famatinite-type AsCu₃Se₄, beryllium substitutional on copper (BeCu) (site 1 of 2), 1 in every 12 substituted | DFT-r2SCAN | electronic DOS in a window of about ±0.4 eV centered on the Fermi energy: 0.372 states/eV per atom
orthorhombic In₂S₄Sc (space group Imma, no. 74), neutral copper at an interstitial site (Cuᵢ), 28-atom cell, chemical potentials of the pure elements | OFR2 (remark: doubtful: it includes the strain energy of another functional's geometry) | E_form: 0.16 eV
(11-20) rhombohedral Ca₃La₂ surface (space group R-3m, no. 166), 5.6 Å slab | PET-MAD-S 1.6 (machine-learned potential) | surface energy γ: 0.67 J m⁻²
hexagonal GaSe (space group P-6m2, no. 187) | HSE06+D3(BJ) | theoretical largest Eg near the Fermi energy: 1.855 eV | theoretical gap between the highest occupied and lowest unoccupied levels: 1.855 eV [measured: band gap 2.03 eV (300 K, quoted from Bube 1960)]
trigonal CHf₄N₃ (space group P-3m1, no. 164) | MACE-MPA-0 (machine-learned potential) | elastic tensor component C44: 113.1 GPa | Poisson's ratio νH in the Hill approximation: 0.272 | longitudinal wave speed cL in a polycrystal: 5.874 km s⁻¹ | aggregate shear-wave velocity VS: 3.287 km s⁻¹ | elastic Debye temperature θD: 476.3 K
(110) pyrite-type O₂Pb surface, 5.7 Å slab | SG4 (remark: doubtful: it includes the strain energy of another functional's geometry) | surface energy γ: 0.97 J m⁻²
monoclinic HfO₆Sr₂Ti (space group C2/m, no. 12), tantalum substitutional on titanium (TaTi), 1 in every 4 substituted | DFT-r2SCAN | unit-cell edge length a: 9.821 angstrom | lattice parameter b: 5.680 angstrom | unit-cell parameter c: 5.705 angstrom | ⟨dNN⟩ (dopant site, 6-fold coordination): 1.980 angstrom | relative change in volume per atom: 1.388 %
ZrMnPt2 (space group I4/mmm) | DFT-HSE06 | net spin moment: 1.14 μB per atom
BaN6 (space group P21/m), (010) surface, 4.3 Å film | DFT-PBEsol | surface energy γ: 0.23 J m⁻²
(11-20) rhombohedral CSbTi₂ surface (space group R-3m, no. 166), 8.0 Å slab | r²SCAN+rVV10 | workfunction: 4.10 eV
tetragonal NiSi₂ (space group I4/mmm, no. 139), manganese substitutional on nickel (MnNi), -0.75% biaxial strain in the (001) plane, 1/8 doping | DFT (LDA) | electronic DOS in a window of about ±0.4 eV centered on the Fermi energy: 0.236 states/eV per atom
tetragonal BrClP₂Zn₄ (space group I-4, no. 82) | AM05 | aggregate shear-wave velocity VS: 2.084 km s⁻¹ | elastic Debye temperature θD: 245.4 K
triclinic O₂Si (space group P1, no. 1), fluorine substitutional on oxygen (FO) (site 7 of 8), 1 in every 16 substituted | DFT-r2SCAN | theoretical largest Eg near the Fermi energy: 2.783 eV | theoretical gap between the highest occupied and lowest unoccupied levels: 2.558 eV [measured: undoped O2Si (α-quartz, P3121): band gap 8.9 eV]
monoclinic MgO₈Si₂Zn₃ (space group C2, no. 5), neutral oxygen vacancy (VO) (site 1 of 4), calculated in a cell of 28 atoms | B3LYP | theoretical largest Eg near the Fermi energy: 4.595 eV | theoretical gap between the highest occupied and lowest unoccupied levels: 4.595 eV
tetragonal CHfNZr (space group P4mm, no. 99), tin substitutional on zirconium (SnZr) (next to 2 C and 4 N), 1 in every 12 substituted | DFT-r2SCAN | electronic DOS in a window of about ±0.4 eV centered on the Fermi energy: 0.224 states/eV per atom
Mn2Fe4Ni (space group R-3m), (11-20) surface, 4.8 Å film | DFT-r2SCAN | net spin moment: 2.89 μB per atom
NbPd2 (space group I4/mmm), (110) surface, 9.4 Å film | DFT-HSE06 | theoretical bandgap: 0.00 eV
delafossite CuInO₂, gallium substitutional on indium (GaIn), 1 in every 7 substituted | DFT-r2SCAN | unit-cell edge length a: 3.257 angstrom | unit-cell parameter c: 17.30 angstrom | ⟨dNN⟩ (dopant site, 6-fold coordination): 2.017 angstrom | relative change in volume per atom: -3.129 %
trigonal F₂O₆P₂Ti (space group P-3, no. 147), germanium substitutional on phosphorus (GeP), 1 in every 6 substituted | PET-OMat-S+D3(BJ) (machine-learned potential) (remark: doubtful: it relaxed to a cell whose proportions differ from the given one's by over 8%) | substitution energy E_sub: 3.91 eV
(11-20) hexagonal BaCuSb surface (space group P6₃/mmc, no. 194), 6.8 Å slab | DFT-PBEsol | IP: 3.53 eV
LaY2InO (space group P4/mmm), neutral O interstitial, 30-atom cell, from the pure elements | SevenNet-0 (machine-learned potential) | E_form: -4.58 eV
cubic BaO₃Sc (space group Pm-3m, no. 221), indium substitutional on scandium (InSc), 1 in every 8 substituted | DFT-PBEsol | substitution energy E_sub: 5.19 eV
orthorhombic Te₅Ti (space group Cmcm, no. 63), atomically thin sheet, 1 ML | HSE06+D3(BJ) | electronic DOS in a window of about ±0.2 eV centered on the Fermi energy: 0.073 states/eV per atom
La3Bi2S (space group P-3m1), (11-20) surface, 8.9 Å film | SCAN+rVV10 (remark: doubtful: it includes the strain energy of another functional's geometry) | surface energy γ: 1.01 J m⁻²